{"formula": "LiCuIn2Se4", "sg": "I-42m", "xc": "PBE0-1/3", "theoretical E_gap [eV]": 2.65, "lab value": "LiCuIn2Se4 (alloy, I-42d): band gap 1.5 eV"}
{"formula": "Y3CuSnS7", "sg": "P63", "case": "+3% biaxial strain in the (0001) plane, other dimensions held", "xc": "HSE12s", "theoretical E_gap [eV]": 2.75}
{"formula": "half-Heusler ScAuSn", "sg": "F-43m", "case": "at 8 GPa", "xc": "HSE06 hybrid DFT", "theoretical E_gap [eV]": 0.36}
{"formula": "Si4CGe3", "sg": "Amm2", "case": "under an applied pressure of 6 GPa", "xc": "DFT-LDA", "theoretical E_gap [eV]": 0.00}
{"formula": "RbOsF6", "sg": "R-3", "case": "cell parameters taken from KOsF6", "xc": "evGW0@r²SCAN", "theoretical E_gap [eV]": 6.37}
{"formula": "Sc2CSb", "sg": "P6_3/mmc", "xc": "HISS", "theoretical E_gap [eV]": 0.00}
{"formula": "Na2MgCl4", "sg": "Cmmm", "xc": "HISS+SOC", "theoretical E_gap [eV]": 7.40}
{"formula": "Al3PSb2", "sg": "Imm2", "case": "biaxially strained by +4.5% in the (001) plane, cell otherwise fixed", "xc": "HSE06 hybrid DFT", "theoretical E_gap [eV]": 1.46}
{"formula": "LiScRhAs", "sg": "F-43m", "xc": "HSE06 hybrid DFT", "theoretical E_gap [eV]": 0.99}
{"formula": "ZnSc2HfO6", "sg": "R-3", "xc": "r2SCAN meta-GGA", "theoretical E_gap [eV]": 4.74}
{"formula": "In4N2PSb", "sg": "P3m1", "xc": "HSE06 hybrid DFT", "theoretical E_gap [eV]": 0.00}
{"formula": "NbNi2Al", "sg": "P6_3/mmc", "xc": "DFT-LDA", "theoretical E_gap [eV]": 0.00, "lab value": "NbNi2Al (Heusler, Fm-3m): band gap 0 eV (a metal, no gap)"}
{"formula": "Ag2PbSe2Te", "sg": "Cmc2_1", "case": "cell parameters taken from Ag2SnSe2Te", "xc": "r2SCAN meta-GGA", "theoretical E_gap [eV]": 0.00}
{"formula": "SnZrSe3Te", "sg": "P3m1", "xc": "HSE06 hybrid DFT", "theoretical E_gap [eV]": 0.00}
{"formula": "barium thiosilicate", "sg": "Ama2", "xc": "r²SCAN+D3(BJ)", "theoretical E_gap [eV]": 3.46}
{"formula": "BaSr2CaSe4", "sg": "P2/m", "case": "cell parameters taken from BaSr2CaTe4", "xc": "HSE06 hybrid DFT", "theoretical E_gap [eV]": 2.93}